Simulation summary

compound  symmetry  system  theory  result  measured
hcp metallic silver  -  -  SCC-DFTB (tight binding)  mean atomic volume 19.3 Å³ per atom  volume 17.81 Å³/atom (diffraction)
(10$\bar{1}$0) cadmium monosulfide surface  P6$_{3}$/mmc  6.6 Å slab  DFT (LDA)  specific surface energy 0.63 J/m^2  -